DFT results

When WRuN (space group I-4m2) is calculated with AM05, the computed band-gap energy is 0.00 eV.
Measurements on unstrained Si3N4 (P31c) find an optical gap of 5.6 eV (powder, diffuse reflectance edge). We ran PBE0@PBE on α-silicon nitride (ε_[0001] = +0.8%, uniaxial) and found that its computed band-gap energy is 6.93 eV.
When trigonal ordered Sn0.5Si0.5C (space group P3m1) (ε_[0001] = -2%, uniaxial) is calculated with DFT-PBEsol, the computed band-gap energy is 0.65 eV.
When orthorhombic lead titanate (PbTiO3) (space group Amm2) is calculated with DFT-PBEsol, the computed band-gap energy is 1.85 eV.
We ran GLLB-SC on orthorhombic ordered Hf0.5Zr0.5O2 (space group Pmmn) (+2% isotropic strain within the (001) plane) and found that its computed band-gap energy is 6.86 eV.
When unstrained CsCl (Pm-3m) is measured, the band gap is 8.3 eV. We ran PW91 on B1 cesium chloride (ε_[111] = +0.5%, uniaxial) and found that its computed band-gap energy is 5.06 eV.
When tetragonal SnCuO2 (space group P4mm) (uniaxial [100] strain of -3%, laterally clamped) is calculated with r²SCAN+D3(BJ), the computed band-gap energy is 0.00 eV.
When rhombohedral ordered Hg0.875Zn0.125Se0.375Te0.625 (space group R3m) (+0.75% isotropic strain within the (0001) plane) is calculated with DFT-PBEsol, the computed band-gap energy is 0.00 eV.
We ran hybrid DFT (HSE06) on Pb3ZrTi2O9 (space group Pmm2) and found that its computed band-gap energy is 3.38 eV.
We ran HSE06@PBE on InGaSe2 (space group P-6m2) and found that its computed band-gap energy is 1.06 eV.
We ran rev-vdW-DF2 on rhombohedral ordered Sc0.4Ga0.4Al0.2N (space group R3m) and found that its computed band-gap energy is 0.73 eV.
We ran HSE03 on CdTaSbO6 (space group F-43m) and found that its computed band-gap energy is 1.60 eV.
When rhombohedral Ga7Te10 (space group R32) (ε_[1-100] = +1.2%, uniaxial) is calculated with HSE06@PBE, the computed band-gap energy is 1.58 eV.
When orthorhombic SnLiNO (space group Pca2_1) is calculated with mBJ, the computed band-gap energy is 2.86 eV.
We ran DFT (LDA) on trigonal SnTaZrSe6 (space group P3m1) (ε_[11-20] = +0.5%, uniaxial) and found that its computed band-gap energy is 0.00 eV.
When Pd3Ni4Ge4Si (space group I4mm) (-1% biaxial strain in the (001) plane) is calculated with DFT-PBEsol, the computed band-gap energy is 0.00 eV.